Computed values

MgCd2SeTe2 [Immm] by PBEsol -> lattice constant a 4.144 Å, lattice constant b 5.816 Å, lattice constant c 12.50 Å, density 6.431 g/cm³, mean distance to the nearest neighbour 2.867 Å
Cs₂La₂TeSe₃ [P3m1], biaxially strained by +1% in the (112̄0) plane by HSE06 -> lattice constant a 4.563 Å, lattice constant c 17.18 Å, density 4.910 g/cm³, mean distance to the nearest neighbour 3.232 Å, shortest distance from Te to its first shell of neighbours 3.223 Å, longest distance from Te to its first shell of neighbours 3.234 Å
SnGe₄Se₅ [Immm], under uniaxial strain of +2% in the [001] direction by r²SCAN -> lattice constant a 3.986 Å, lattice constant b 5.708 Å, lattice constant c 20.62 Å, density 5.693 g/cm³, mean distance to the nearest neighbour 2.787 Å, shortest distance from Se to its first shell of neighbours 2.761 Å
MgCu5S5Se [P3m1], -0.75% biaxial strain in the (0001) plane by r²SCAN -> lattice constant a 3.709 Å, lattice constant c 18.49 Å, density 4.381 g/cm³, mean distance to the nearest neighbour 2.261 Å, shortest distance from Mg to its first shell of neighbours 2.366 Å, longest distance from Mg to its first shell of neighbours 2.446 Å
Bi3S4 [R-3m], -0.8% biaxial strain in the (0001) plane by r2SCAN+D3(BJ) -> lattice constant a 4.155 Å, lattice constant c 36.57 Å, density 6.882 g/cm³, mean distance to the nearest neighbour 2.774 Å, shortest distance from Bi to its first shell of neighbours 2.716 Å, longest distance from Bi to its first shell of neighbours 2.853 Å
Au₄In₃Sb [Cmmm] by r²SCAN -> lattice constant a 7.722 Å, lattice constant b 11.37 Å, lattice constant c 4.175 Å, density 11.36 g/cm³, mean distance to the nearest neighbour 2.840 Å
Rh₂Cu₃ [R3̄m] by r²SCAN -> lattice constant a 2.630 Å, lattice constant c 31.46 Å, density 10.48 g/cm³, mean distance to the nearest neighbour 2.558 Å
TiSnPtSe₆ [P3m1], under uniaxial strain of +1% in the [11̄00] direction by r2SCAN+D3(BJ) -> lattice constant a 3.731 Å, lattice constant c 17.52 Å, density 6.611 g/cm³, mean distance to the nearest neighbour 2.592 Å, shortest distance from Ti to its first shell of neighbours 2.586 Å, longest distance from Ti to its first shell of neighbours 2.602 Å
AgAuZnSiS₄ [I4̄], biaxially strained by +2% in the (001) plane by HSE06 -> lattice constant a 5.405 Å, lattice constant c 11.56 Å, density 5.179 g/cm³, mean distance to the nearest neighbour 2.276 Å, shortest distance from S to its first shell of neighbours 2.146 Å, longest distance from S to its first shell of neighbours 2.551 Å
MnP-type palladium monosilicide by r²SCAN -> lattice constant a 5.575 Å, lattice constant b 3.465 Å, lattice constant c 6.128 Å, density 7.548 g/cm³, mean distance to the nearest neighbour 2.437 Å, shortest distance from Pd to its first shell of neighbours 2.437 Å; vs experimental value: a = 5.617, b = 3.391, c = 6.153 Å (diffraction, on the paper's own axes), density = 7.69 g/cm³
C₂₀H₁₂N₄S₄ [C2/c], at 3 GPa by r2SCAN+D3(BJ) -> lattice constant a 10.59 Å, lattice constant b 8.422 Å, lattice constant c 17.33 Å, density 1.918 g/cm³, mean distance to the nearest neighbour 1.250 Å, shortest distance from S to its first shell of neighbours 1.606 Å; vs experimental value: C20H12N4S4 (C2/c): a = 11.796, b = 8.562, c = 18.814 Å (single crystal, 293 K, single-crystal X-ray diffraction, on the paper's own axes)
MnFe3Co3Pt [Pmm2] by r²SCAN -> lattice constant a 2.857 Å, lattice constant b 4.169 Å, lattice constant c 8.258 Å, density 10.04 g/cm³, mean distance to the nearest neighbour 2.466 Å, shortest distance from Co to its first shell of neighbours 2.357 Å
Sr4ZnCdO6 [C2/m], at 2 GPa by HSE06 -> lattice constant a 5.312 Å, lattice constant b 13.28 Å, lattice constant c 5.307 Å, density 5.613 g/cm³, mean distance to the nearest neighbour 2.191 Å, shortest distance from Zn to its first shell of neighbours 1.900 Å
TiTa₂NiSi₄ [Pmm2], at 3 GPa by PBEsol -> lattice constant a 3.390 Å, lattice constant b 7.369 Å, lattice constant c 4.487 Å, density 8.604 g/cm³, mean distance to the nearest neighbour 2.477 Å, shortest distance from Ti to its first shell of neighbours 2.572 Å
C₁₄H₂₀MnN₂O₁₀ [P1̄] by r2SCAN+D3(BJ) -> lattice constant a 5.349 Å, lattice constant c 9.920 Å, density 1.730 g/cm³, mean distance to the nearest neighbour 1.131 Å; vs experimental value: a = 5.419, b = 9.05, c = 10.044 Å (single crystal, 295 K, single-crystal diffraction, on the paper's own axes)
MoSn₃S₆Se₂ [C2/m] by r²SCAN -> lattice constant a 12.77 Å, lattice constant b 7.537 Å, lattice constant c 7.314 Å, density 4.613 g/cm³, mean distance to the nearest neighbour 2.521 Å, β of the conventional cell 124.8 °
Ru3NiAl4 [Cmmm], +0.8% uniaxial strain along [001] by r²SCAN -> lattice constant a 5.859 Å, lattice constant b 11.71 Å, lattice constant c 3.025 Å, density 7.516 g/cm³, mean distance to the nearest neighbour 2.541 Å, shortest distance from Ni to its first shell of neighbours 2.578 Å
CoRh3Cu4Al8 [Imm2], +1.5% biaxial strain in the (001) plane by r²SCAN -> lattice constant a 5.128 Å, lattice constant b 8.137 Å, lattice constant c 10.14 Å, density 6.578 g/cm³, mean distance to the nearest neighbour 2.515 Å, shortest distance from Cu to its first shell of neighbours 2.514 Å
P (elemental phosphorus) [R3̄m], initial symmetry R3̄m by r2SCAN+D3(BJ) -> lattice constant a 3.354 Å, lattice constant c 21.97 Å, density 2.882 g/cm³, mean distance to the nearest neighbour 2.253 Å, shortest distance from P to another atom 2.253 Å; vs experimental value: P (molecular P4): density = 1.82 g/cm³
Ni₅Si [Cmmm], spin-polarized, FM by r²SCAN -> lattice constant a 3.514 Å, lattice constant b 10.25 Å, lattice constant c 3.483 Å, density 8.513 g/cm³, mean distance to the nearest neighbour 2.422 Å
Po3AsP [P2/c] by r2SCAN+D3(BJ) -> lattice constant a 10.16 Å, lattice constant b 8.205 Å, lattice constant c 7.076 Å, density 8.254 g/cm³, mean distance to the nearest neighbour 2.788 Å, β of the conventional cell 91.63 °
A15 Nb₃Au, biaxially strained by -3% in the (111) plane by r²SCAN -> lattice constant a 5.183 Å, density 11.38 g/cm³, mean distance to the nearest neighbour 2.662 Å, shortest distance from Nb to its first shell of neighbours 2.593 Å, longest distance from Nb to its first shell of neighbours 3.322 Å, strain normal to the (111) plane 4.069 %; vs experimental value: unstrained Nb3Au (A15, Pm-3n): a = 5.205 Å
ScInSi2O7 [Imma], -1% biaxial strain in the (001) plane by r²SCAN -> lattice constant a 6.518 Å, lattice constant b 6.623 Å, lattice constant c 9.415 Å, density 5.359 g/cm³, mean distance to the nearest neighbour 1.843 Å, shortest distance from Si to its first shell of neighbours 1.764 Å
CuInSn [F4̄3m] by r²SCAN -> lattice constant a 6.352 Å, density 7.699 g/cm³, mean distance to the nearest neighbour 2.751 Å, shortest distance from Cu to its first shell of neighbours 2.751 Å, longest distance from Cu to its first shell of neighbours 2.751 Å